First-principles data

## zinc-blende GaP (F-43m), -1% biaxial strain in the (111) plane
DFT-PBEsol results
volume: 19.8 Å³/atom
measured: unstrained GaP (F-43m): volume 20.24 Å³/atom (diffraction)

## NaYSe2 (R-3m), -2.4% biaxial strain in the (0001) plane
DFT-PBE results
volume: 25.4 Å³/atom

## tetragonal CaWO4
PET-OMAD-S (machine-learned potential) results
volume: 12.8 Å³/atom
measured: volume 13.03 Å³/atom (diffraction)

## α-GeTe (R3m), under biaxial strain of +2% in the (0001) plane
DFT-PBEsol results
volume: 26.8 Å³/atom
measured: unstrained GeTe (Fm-3m): volume 27.16 Å³/atom (diffraction)

## HfWC (P3m1)
DFT-PBE results
volume: 14.1 Å³/atom

## α-MgH2 (P4_2/mnm), P = 2.5 GPa
rev-vdW-DF2 results
volume: 9.9 Å³/atom
measured: MgH2 (P42/mnm) at ambient pressure: volume 10.27 Å³/atom (diffraction)

## hexagonal Na3P (P6_3/mmc), under biaxial strain of -1% in the (0001) plane
DFT-r2SCAN results
volume: 22.8 Å³/atom
measured: unstrained Na3P (P63/mmc): volume 23.32 Å³/atom (165 K, diffraction)

## löllingite (FeAs2), P = 5 GPa
LAK results
volume: 15.1 Å³/atom
measured: FeAs2 (Pnnm) at ambient pressure: volume 15.24 Å³/atom (diffraction)

## MoIrCo2 (P4/mmm)
DFT-PBEsol results
volume: 12.3 Å³/atom

## Cs2SiF6 (Fm-3m)
DFT-PBEsol results
volume: 19.1 Å³/atom
measured: volume 19.52 Å³/atom (diffraction)

## Li4H3I (Pm-3m)
PET-OMAD-S (machine-learned potential) results
volume: 15.7 Å³/atom

## fluorite-type HgF2
DFT-r2SCAN results
volume: 14.3 Å³/atom
measured: volume 14.17 Å³/atom (diffraction)

## cubic BaSnO3 (Pm-3m)
DFT-PBEsol results
volume: 14.1 Å³/atom
measured: volume 13.87 Å³/atom (diffraction)

## Li2RhIn (F-43m)
DFT (LDA) results
volume: 14.6 Å³/atom

## rock-salt CaS
DFT (LDA) results
volume: 21.7 Å³/atom
measured: volume 23.03 Å³/atom (diffraction)

## MgO, under biaxial strain of -1% in the (110) plane
DFT-PBEsol results
volume: 9.2 Å³/atom
measured: unstrained MgO (Fm-3m): volume 9.34 Å³/atom (300 K, diffraction)

## α-quartz SiO2 (P3_121), under biaxial strain of +1.5% in the (0001) plane
non-SCC DFTB (tight binding) results
volume: 12.7 Å³/atom
measured: unstrained SiO2 (P3121): volume 12.62 Å³/atom (diffraction)

## shandite-type Ni3Sn2S2 (R-3m)
DFT-PBE results
volume: 16.8 Å³/atom
measured: volume 16.25 Å³/atom (diffraction)

## Pt
AM05+SOC results
volume: 15.0 Å³/atom
measured: volume 15.09 Å³/atom (diffraction)

## AlPO4 (I-4)
PET-MAD-S 1.6 (machine-learned potential) results
volume: 15.5 Å³/atom
measured: AlPO4 (P3121): volume 12.86 Å³/atom (diffraction)

## zinc-blende ZnO, under biaxial strain of -2% in the (111) plane
Tersoff (force field) results
volume: 11.5 Å³/atom
measured: unstrained ZnO (P63mc): volume 11.80 Å³/atom (diffraction)

## SiC (P3m1), +1.5% biaxial strain in the (0001) plane
GFN1-xTB (tight binding) results
volume: 11.8 Å³/atom
measured: unstrained SiC (24-layer polytype, R3m): volume 10.37 Å³/atom (diffraction)

## bcc Na
DFT (LDA) results
volume: 32.9 Å³/atom
measured: volume 37.71 Å³/atom (5 K, diffraction)

## Sr2PBr (R-3m)
DFT-PBEsol results
volume: 30.8 Å³/atom